Simulation summary

Q: What does GGA-PBEsol give for ScMn6Al2Ge4 (P-6m2) (spins ferromagnetic)?
A: The volume is 13.5 A^3/atom.

Q: What does GGA-PBEsol give for Ag2In2S3Te (#5)?
A: The volume is 25.8 A^3/atom.

Task: estimate the GGA-PBEsol result for Cu7Cd (Fm-3m) (at 10 GPa).
Answer: volume 11.7 A^3/atom

Q: What does r²SCAN+SOC give for LuZr4In (#65)?
A: The volume is 23.7 A^3/atom.

Experimentally, Ca2In (Pnma) at ambient pressure has a volume of 32.53 Å³/atom (diffraction).
Q: What does GGA-PBEsol give for Ca2In (Cmcm) (at 4.5 GPa) (remark: doubtful: the cell's symmetry or starting geometry may have kept it from a lower structure)?
A: The volume is 27.7 A^3/atom.

Task: estimate the r²SCAN result for Mg2CoCu3O6 (#6) (parallel spins).
Answer: volume 9.8 A^3/atom

Task: estimate the PET-OMAD-S (machine-learned potential) result for Zr3GaN (#63).
Answer: volume 16.7 A^3/atom

Task: estimate the HSE result for BePb4S3Se2 (#139).
Answer: volume 27.3 A^3/atom

Q: What does PET-MAD-S 1.6 (machine-learned potential) give for RbKPb2Sb2 (P3m1)?
A: The volume is 39.4 A^3/atom.

Q: What does GGA-PBEsol give for Rh2NiAl4 (#166) (biaxially strained by -1.5% in the (0001) plane)?
A: The volume is 13.9 A^3/atom.

Task: estimate the r²SCAN result for Y2WMoSi2C (Cm) (-2% uniaxial strain along [001]).
Answer: volume 17.4 A^3/atom

Q: What does GGA-PBEsol give for SiSn (F-43m) (-0.75% biaxial strain in the (111) plane)?
A: The volume is 26.7 A^3/atom.